{"formula": "Pd2OCl2", "sg": "I41/amd", "xc": "r2SCAN+rVV10", "enthalpy of formation [eV/atom]": -0.63}
{"formula": "LaTa3O9", "sg": "P4/mmm", "xc": "DFT-r2SCAN", "volume per atom [A^3/atom]": 14.2, "experiment": "LaTa3O9 (Pnma): volume 12.11 Å³/atom (diffraction)"}